Calculations on the strontium cerium nitride SrCeN₂ [R3̄m, No. 166] with PBE yield a volumetric mass density of 6.12 g/cm³, an energy relative to competing phases of -163 meV per atom and a cohesive energy of 5.30 eV/atom. Calculations on CuZrF₆ (copper(II) hexafluorozirconate) [P1̄, No. 2] with r2SCAN yield an E_form of -3.17 eV/atom. With r2SCAN, we obtain for the tin tungsten oxide Sn₂WO₅ [C2/m, No. 12] a volume of 16.7 Å³ per atom. With r²SCANh, we obtain for the rubidium nickel oxide RbNiO₂ [Pna2₁, No. 33] a volume of 16.1 Å³ per atom. With r²SCAN+U, we obtain for NiWO₄ (nickel tungstate) [P2/c, No. 13] an E_form of -1.94 eV/atom. When it is measured, the formation enthalpy is -1127 kJ/mol, or -1.947 eV/atom. With PBE, we obtain for BiBr (bismuth monobromide) [C2/m, No. 12] a volume of 41.0 Å³ per atom. With r2SCAN, we obtain for SrCrAs [P4/nmm] a volumetric mass density of 5.04 g/cm³, an energy relative to competing phases of 77 meV per atom, a cohesive energy of 3.50 eV/atom and a total DOS at the Fermi energy of 0.02 per eV per atom. With r²SCAN+U, we obtain for the strontium iron ruthenium oxide Sr₂FeRuO₆ [I4/mmm, No. 139] a calculated energy gap of 1.00 eV. With r2SCAN, we obtain for ScFe6Co6 [R-3m] a highest magnetic moment on any atom of 3.06 μ_B, a spontaneous magnetization of 2.01 T, a magnitude of the spin polarisation P at the Fermi energy of 12 % and an energy of the lowest non-ferromagnetic order relative to the ferromagnetic state of 57 meV per magnetic atom. With r2SCAN, we obtain for Ca₂Sc₂CAs₂ [I4/mmm, No. 139] a volumetric mass density of 3.76 g/cm³, an energy relative to competing phases of -60 meV per atom, a cohesive energy of 4.89 eV/atom and a total DOS at the Fermi energy of 0.02 per eV per atom. Calculations on the zirconium manganese tin germanide ZrMn₆Sn₄Ge₂ [P6/mmm, No. 191] with r2SCAN yield a volume of 17.0 Å³ per atom. Calculations on HgCdTe2 [P212121] with HSE06 yield a calculated energy gap of 1.26 eV. Calculations on NiSnTe [Pmn21] with r2SCAN yield a discrepancy between the Ni d states below EF and those of Cu of 0.73 eV. Calculations on PdSb [P213] with r2SCAN yield a magnetization M of 0.00 Bohr magnetons per atom. Calculations on Na2Si(BO3)2 [R-3m] with r²SCAN+rVV10 yield a volumetric mass density of 3.14 g/cm³, an energy relative to competing phases of 97 meV per atom and a cohesive energy of 5.90 eV/atom. Calculations on intermetallic Co₃Rh₄Cd [P4/mmm, No. 123] with r2SCAN yield a volumetric mass density of 10.47 g/cm³, a cohesive energy of 4.61 eV/atom and a total DOS at the Fermi energy of 0.58 per eV per atom. Calculations on Sr4SiIBr3 [C2/m] with r2SCAN yield a volumetric mass density of 3.65 g/cm³, an energy relative to competing phases of 29 meV per atom and a cohesive energy of 3.59 eV/atom. Calculations on Al₂GeAs₂Te [R3m, No. 160] with r2SCAN yield a magnetization M of 0.00 Bohr magnetons per atom. Calculations on the rubidium cobalt palladium fluoride Rb₂CoPdF₆ [Fm3̄m, No. 225] with r²SCANh yield a calculated Eg^dir of 3.42 eV and a volumetric mass density of 5.05 g/cm³. With HSE06, we obtain for KLiSiN₂ [Cccm, No. 66] a volume of 13.4 Å³ per atom. With HSE06, we obtain for Na2H2F3(HF2) [Cm] a calculated Eg^dir of 9.14 eV, a volumetric mass density of 2.02 g/cm³ and an energy relative to competing phases of 17 meV per atom. With r2SCAN, we obtain for the molybdenum phosphide Mo₂P₃ [P6₃/mmc, No. 194] an εd of occupied Mo states of -3.58 eV. With PBEsol, we obtain for CaFe₂AsP [P4/mmm, No. 123] an E_form of -0.77 eV/atom. Calculations on the yttrium cobalt germanide YCoGe₂ [Cmcm, No. 63] with r2SCAN yield a magnetization M of 0.00 Bohr magnetons per atom.